Computed values

Formula	Symmetry	System	measured	Functional	Remark	Result
chromium(III) vanadate-III	-	+0.8% (010) biaxial strain	CrVO4 (Cmcm): a = 5.568, b = 8.208, c = 5.977 Å (diffraction, on the paper's own axes)	DFT-PBEsol	not the ground state	lattice constant a 5.577 angstrom; lattice parameter b 8.156 angstrom; unit cell dimension c 6.046 angstrom; density 4.032 g/cm3; average nearest-neighbour interatomic distance 1.752 angstrom; shortest center-to-vertex distance in the O coordination polyhedron 1.664 angstrom
InBr	Cmcm	-1% uniaxial strain along [100]	unstrained InBr (Cmcm): volume = 32.67 Å³/atom (diffraction)	DFT (LDA)	-	average volume per atom 28.3 A^3/atom